Simulation summary

PBE predicts that tetragonal LaTaTe in P4/nmm (P = 4 GPa) has a volume per atom of 27.6 A^3/atom.

PET-OMat-S+D3(BJ) (machine-learned potential) gives matlockite-type YOCl (remark: without LO-TO splitting) a highest Γ-point phonon frequency of 515 cm^-1.

PBEsol predicts that AuCu3Sn4 in P2/m (-1.5% uniaxial strain along [100]) has a volume per atom of 19.3 A^3/atom.

EAM (force field) predicts that tetragonal Al2Cu in P4/mmm (P = 9 GPa) has a volume per atom of 14.6 A^3/atom. Experimentally, Al2Cu (I4/mcm) at ambient pressure has a volume of 14.96 Å³/atom (diffraction).

PBEsol predicts that monoclinic K2SnCl6 in P21/c (biaxial ε∥ = +1.6%, (010) plane) has an average electron effective mass of 0.75 mₑ.

PET-OMat-S (machine-learned potential) predicts that cubic Fe4N in Pm-3m has a vL (polycrystal) of 4.845 km/s, a transverse sound velocity vt of the polycrystalline aggregate of 2.163 km/s and a Debye temperature derived from elastic moduli of 328.5 K.

optB86b-vdW predicts that tetragonal BaTiO3 in P4mm (+0.5% uniaxial strain along [100]) has an average electron effective mass of 0.63 mₑ. Measurements on unstrained BaTiO3 (P4mm) find an electron mass of 6.5 m_e.

PBEsol predicts that ScGaN2 in R-3m (-0.5% biaxial strain in the (0001) plane) has a theoretical direct gap Eg,dir of 2.831 eV.

GLLB-SC gives Zn6S5Se in P3m1 (-1% biaxial strain in the (0001) plane) a harmonic average of the effective mass of holes over crystal directions of 0.457 mₑ.

WC predicts that Cu in Fm-3m has a DOS at EF of 0.312 states/eV per atom and a Fermi-surface average of vF of 10.75 10⁵ m/s.

PET-MAD-S 1.6 (machine-learned potential) predicts that cubic IrInP in F-43m has a lowest zone-center optical phonon frequency (negative if imaginary) of 126.2 cm^-1.

PET-OMat-S (machine-learned potential) gives orthorhombic Ta2Ru3Co3 in Pmmm an incompressibility of 241 GPa.